| crystal | symmetry | theory | volume [Å³ per atom] | measured |
|---|---|---|---|---|
| Co3IrGa12 | Amm2 | MACE-MPA-0 (machine-learned potential) | 16.2 | - |
| CaCu5-type YNi5 | - | rSCAN | 13.2 | volume 13.65 Å³/atom (diffraction) |
| Au2 Sr1 | P6/mmm | GGA-PBE | 26.2 | Au2 Sr1 (Imma): volume 24.15 Å³/atom (diffraction) |
| Pb1 S1 Sn1 Te1 | R3m | MACE-MPA-0 (machine-learned potential) | 30.6 | - |
| In1 O3 V1 | R-3 | PET-OMat-S (machine-learned potential) | 25.4 | - |
| Ca1 O2 Zn1 | R-3m | rigid-ion Morse (force field) | 11.3 | - |
| ordered Sn0.5Si0.5C | P6_3mc | GGA-PBE | 13.4 | - |
| Cd1 Cs1 N2 Y1 | P-4m2 | r²SCAN | 24.8 | - |
| ordered Sc0.5In0.5N | P4/mmm | PET-OMAD-S (machine-learned potential) | 11.9 | - |
| Al1 Ga1 In2 O6 | R3 | GGA-PBE | 11.0 | - |
| BaSrTi2O6 | Imm2 | GGA-PBE | 12.9 | - |
| Al5 In1 N6 | Cm | MACE-MPA-0 (machine-learned potential) | 11.5 | - |